DFT results

Compound & Space group & Case & Functional & Remark & Result & experiment \\
\hline
tetragonal Ti$_2$Pd$_2$InSb & I-42d & - & r2SCAN & - & Sb c-axis RMS displacement at 298 K 0.076 angstrom; rms vibrational amplitude of antimony in a direction perpendicular to c at 298 K 0.075 angstrom & - \\
Ge2Se3S & Cm & holes & HSE06+SOC & - & thermopower S with 1e+18 carriers/cm³ at 300 K 551 μV K⁻¹; thermopower S with 1e+19 carriers/cm³ at 300 K 360 μV K⁻¹; thermopower S with 1e+20 carriers/cm³ at 300 K 206 μV K⁻¹; thermopower S with 1e+21 carriers/cm³ at 300 K 96 μV K⁻¹ & - \\
hexagonal CsVCl$_3$ & P6$_3$/mmc & - & r²SCAN+U+rVV10 & - & √⟨u²⟩ per Cartesian component for Cs at 298 K 0.154 angstrom; √⟨u²⟩ per Cartesian component for V at 298 K 0.114 angstrom; √⟨u²⟩ per Cartesian component for Cl at 298 K 0.132 angstrom & - \\
Au2In2Se3S & C2 & - & r²SCAN and r²SCAN+rVV10 & signs depend on the cell's orientation & electronic contribution to the electro-optic coefficient r61 -2.96 pm/V; electronic contribution to the electro-optic coefficient r41 1.80 pm/V; electronic contribution to the electro-optic coefficient r12 -3.04 pm/V; electronic contribution to the electro-optic coefficient r63 1.87 pm/V; electronic contribution to the electro-optic coefficient r52 1.82 pm/V; electronic contribution to the electro-optic coefficient r43 1.54 pm/V & - \\
La2CoTiO6 & P21/c & at 600 K & r²SCAN+U & - & Λ$_{median}$ of heat-carrying phonons 19 nm; median group velocity of heat-carrying phonons 3.0 km/s; median phonon scattering time for heat-carrying modes 6.0 ps & - \\
triclinic C$_6$H$_{10}$N$_4$O$_8$S$_2$Zn & P-1 & - & r²SCAN and r²SCAN+rVV10 & - & ε$_{inf}$ 2.65; ε$_{ion}$ 1.97; index of refraction (n) 1.63; linear birefringence 0.158; electronic zero-frequency reflectivity R(0) 0.057; electronic polarizability 25.4 Å³ per formula unit & - \\
rhombohedral Nb$_3$N$_2$ & R-3c & - & r2SCAN & - & electrical resistivity at 300 K 47 micro-ohm cm & - \\
monoclinic Cu$_2$HgIn$_2$S$_5$ & Cm & negative charge carriers (e⁻) & r²SCAN+SOC & The undoped crystal's own electrons and holes change the coefficient by 10 μV/K or more up to 10¹⁸ per cm³ at 300 K, up to 10¹⁹ at 600 K and up to 10¹⁹ at 900 K, and the second set's often at heavier doping and lower temperature too. Those values hang on the gap, and on giving electrons and holes the same relaxation time. r2SCAN usually makes a gap too narrow. HSE06 gives these bands a gap of 0.75 eV & thermopower S with 1e+18 carriers/cm³ at 300 K -54 μV K⁻¹; thermopower S with 1e+19 carriers/cm³ at 300 K -60 μV K⁻¹; thermopower S with 1e+20 carriers/cm³ at 300 K -25 μV K⁻¹ & - \\
tetragonal CuIn$_5$Se$_4$S$_4$ & P-42m & negative charge carriers (e⁻) & r²SCAN+SOC & The undoped crystal's own electrons and holes change the coefficient by 10 μV/K or more up to 10¹⁸ per cm³ at 900 K, and the second set's often at heavier doping and lower temperature too. Those values hang on the gap, and on giving electrons and holes the same relaxation time. r2SCAN usually makes a gap too narrow. HSE06 gives these bands a gap of 1.34 eV & maximum PF/τ at 300 K 1.5 ×10¹⁰ W/(m K² s); maximum PF/τ at 600 K 4.1 ×10¹⁰ W/(m K² s); maximum PF/τ at 900 K 7.4 ×10¹⁰ W/(m K² s) & - \\
Al2S3 & Cc & at 600 K & r2SCAN & - & frequency ω at which the normalized cumulative κ$_L$ reaches 50% 57 1/cm; frequency ω at which the normalized cumulative κ$_L$ reaches 90% 159 1/cm & - \\
LaCu2O4 & I41/a & - & r2SCAN & without LO-TO splitting & highest optical phonon frequency at Γ 612 1/cm & - \\
monoclinic MgTiSiO$_5$ & Cc & hole transport & r²SCAN+SOC & The holes are so heavy that they may hop rather than move in bands, which the calculation assumes & thermopower S with 1e+18 carriers/cm³ at 600 K 830 μV K⁻¹; thermopower S with 1e+19 carriers/cm³ at 600 K 632 μV K⁻¹; thermopower S with 1e+20 carriers/cm³ at 600 K 434 μV K⁻¹; thermopower S with 1e+21 carriers/cm³ at 600 K 236 μV K⁻¹ & - \\
tetragonal ScNbSi$_2$O$_8$ & I-4m2 & - & r2SCAN & - & O c-axis RMS displacement at 298 K 0.064 angstrom; rms vibrational amplitude of oxygen in a direction perpendicular to c at 298 K 0.077 angstrom & - \\
rhombohedral Mg$_2$P$_2$Se$_6$ & R-3 & at T = 600 K & r²SCAN+rVV10 & - & frequency ω at which the normalized cumulative κ$_L$ reaches 50% 46 1/cm; frequency ω at which the normalized cumulative κ$_L$ reaches 90% 83 1/cm & - \\
LaCuHf2N4 & Cmcm & at 600 K & r2SCAN & - & Λ$_{median}$ of heat-carrying phonons 7.2 nm; median group velocity of heat-carrying phonons 2.8 km/s; median phonon scattering time for heat-carrying modes 2.8 ps & - \\
tetragonal InAlP$_2$ & P-4m2 & hole transport & HSE06+SOC & - & maximum PF/τ at 300 K 11 ×10¹⁰ W/(m K² s); maximum PF/τ at 600 K 39 ×10¹⁰ W/(m K² s); maximum PF/τ at 900 K 76 ×10¹⁰ W/(m K² s) & - \\
α-SnSe & - & negative charge carriers (e⁻) & HSE06+SOC & - & thermopower S with 1e+18 carriers/cm³ at 600 K -490 μV K⁻¹; thermopower S with 1e+19 carriers/cm³ at 600 K -299 μV K⁻¹; thermopower S with 1e+20 carriers/cm³ at 600 K -166 μV K⁻¹; thermopower S with 1e+21 carriers/cm³ at 600 K -69 μV K⁻¹ & - \\
α-Mg$_2$C$_3$ & - & at T = 600 K & r2SCAN & - & Λ$_{median}$ of heat-carrying phonons 25 nm; median group velocity of heat-carrying phonons 4.3 km/s; median phonon scattering time for heat-carrying modes 5.2 ps & - \\
orthorhombic IrSbSe & Pca2$_1$ & - & HSE06+SOC & - & relaxation-time-normalized electrical conductivity of the undoped crystal at 900 K 0.00068 ×10¹⁸ per Ω m s & - \\
orthorhombic YOF & Pbca & at T = 600 K & r2SCAN & - & lattice contribution to the thermal conductivity parallel to a 3.1 W m-1 K-1; κ$_L$ along b 2.5 W m-1 K-1; lattice part of the thermal conductivity along c 2.7 W m-1 K-1 & - \\
rhombohedral ZrS$_2$ & R-3m & at T = 300 K & r²SCAN+rVV10 & - & ω at 50% κ$_{ph}$ accumulation (100 nm grains) 87 1/cm; ω at 90% κ$_{ph}$ accumulation (100 nm grains) 165 1/cm & - \\
MgNiP2O7 & P-1 & at 300 K & r²SCAN+U & - & ω at 50% κ$_{ph}$ accumulation (100 nm grains) 93 1/cm; ω at 90% κ$_{ph}$ accumulation (100 nm grains) 247 1/cm & - \\
PrTaO4 & P21/c & - & r2SCAN & - & V/N 13 Å3/atom & - \\
Cu3TaTeSe2S & Cm & - & HSE06 & - & ε$_{inf}$ 6.22; index of refraction (n) 2.49; linear birefringence 0.081; electronic zero-frequency reflectivity R(0) 0.183; electronic polarizability 28.1 Å³ per formula unit & - \\
orthorhombic Li$_2$MgGeO$_4$ & Pmn2$_1$ & - & r2SCAN & - & rms displacement u$_{rms}$ of Li along [100] at T = 298 K 0.101 angstrom; RMS atomic displacement (Li, b axis, 298 K) 0.097 angstrom; Li c-axis RMS displacement at 298 K 0.105 angstrom; rms displacement u$_{rms}$ of Mg along [100] at T = 298 K 0.074 angstrom; RMS atomic displacement (Mg, b axis, 298 K) 0.085 angstrom; Mg c-axis RMS displacement at 298 K 0.088 angstrom & - \\
hexagonal Bi$_3$(TeO$_6$)(BO$_3$) & P6$_3$ & - & r2SCAN & signs depend on the cell's orientation & piezoelectric polarisation per unit strain, e$_{14}$ 0.01 C/m2; piezoelectric polarisation per unit strain, e$_{15}$ 0.26 C/m2; piezoelectric polarisation per unit strain, e$_{31}$ 0.95 C/m2; piezoelectric polarisation per unit strain, e$_{33}$ 1.49 C/m2 & - \\
monoclinic Ag2HgSnTe3S & Cm & electrons & r²SCAN+SOC & The undoped crystal's own electrons and holes change the coefficient by 10 μV/K or more up to 10¹⁸ per cm³ at 300 K, up to 10¹⁹ at 600 K and up to 10¹⁹ at 900 K, and the second set's often at heavier doping and lower temperature too. Those values hang on the gap, and on giving electrons and holes the same relaxation time. r2SCAN usually makes a gap too narrow. HSE06 gives these bands a gap of 0.43 eV & thermopower S with 1e+18 carriers/cm³ at 900 K -108 μV K⁻¹; thermopower S with 1e+19 carriers/cm³ at 900 K -150 μV K⁻¹; thermopower S with 1e+20 carriers/cm³ at 900 K -151 μV K⁻¹ & - \\
double perovskite NaHoNiWO$_6$ & - & - & r²SCAN+U & - & √⟨u²⟩ per Cartesian component for Na at 298 K 0.110 angstrom; √⟨u²⟩ per Cartesian component for Ho at 298 K 0.066 angstrom; √⟨u²⟩ per Cartesian component for Ni at 298 K 0.065 angstrom; √⟨u²⟩ per Cartesian component for W at 298 K 0.056 angstrom; √⟨u²⟩ per Cartesian component for O at 298 K 0.078 angstrom & - \\
orthorhombic BaY$_2$O$_4$ & Cmcm & hole transport & r²SCAN+SOC & - & thermopower S with 1e+18 carriers/cm³ at 900 K 857 μV K⁻¹; thermopower S with 1e+19 carriers/cm³ at 900 K 659 μV K⁻¹; thermopower S with 1e+20 carriers/cm³ at 900 K 461 μV K⁻¹; thermopower S with 1e+21 carriers/cm³ at 900 K 262 μV K⁻¹ & - \\
Ti2Ru3As2 & R3m & at 600 K & r2SCAN & - & frequency ω at which the normalized cumulative κ$_L$ reaches 50% 93 1/cm; frequency ω at which the normalized cumulative κ$_L$ reaches 90% 185 1/cm & - \\
Sr3Fe2O5Br2 & I4/mmm & - & r²SCAN+U+rVV10 & - & V/N 17 Å3/atom & volume 16.56 Å³/atom (diffraction) \\
orthorhombic Rb$_2$SiAs$_2$ & Ibam & at T = 600 K & r²SCAN+rVV10 & - & ω at 50% κ$_{ph}$ accumulation (100 nm grains) 37 1/cm; ω at 90% κ$_{ph}$ accumulation (100 nm grains) 183 1/cm & - \\